Simulation summary

In2Hf2O7 (space group C2/m), at 6 GPa by rSCAN => reciprocal of the direction-averaged inverse hole effective mass 1.939 m₀
SnVSe4, sheet, uniaxial strain of -2% parallel to the shortest primitive vector by PET-OMat-S (machine-learned potential) => ΔE vs. the undeformed cell 2.194 meV per atom, 2D uniaxial stress σ (positive in tension) -0.895 N/m
tetragonal ordered Ag3Zn0.5Mg0.5 (space group P4/mmm, tetragonal) by PET-OMAD-S (machine-learned potential) (remark: without LO-TO splitting) => highest optical phonon frequency at Γ 233 cm-1
CsCl-type ZnLa by PBE => mean density of states in a window of roughly ±0.2 eV centred on EF 1.069 states/eV per atom, mean Fermi speed 4.009 10⁵ m/s
AlB2-type TiB2 (space group P6/mmm), +1.12% shear strain between [0001] and [1-100] by SevenNet-0 (machine-learned potential) => ΔE vs. the undeformed cell 0.507 meV per atom, shear stress 1.688 GPa
LaBi2FeO6 (space group R3), at 20 GPa by PBEsol => average volume per atom 12.5 Å³ per atom
BBr3 (space group P63/m) by r2SCAN => average volume per atom 29.4 Å³ per atom [experimental value: volume = 30.65 Å³/atom (diffraction)]
tetragonal ordered In0.25Ga0.5Sc0.25N (space group P-42m, tetragonal), +1% uniaxial strain parallel to [100] by MACE-MPA-0 (machine-learned potential) => ΔE vs. the undeformed cell 0.367 meV per atom, uniaxial stress σ (positive in tension) 0.890 GPa